DFT results

HSEsol predicts that CrB-type nickel monoboride has a volume of 8 Å³/atom. In the lab, it shows a volume of 8.02 Å³/atom (diffraction).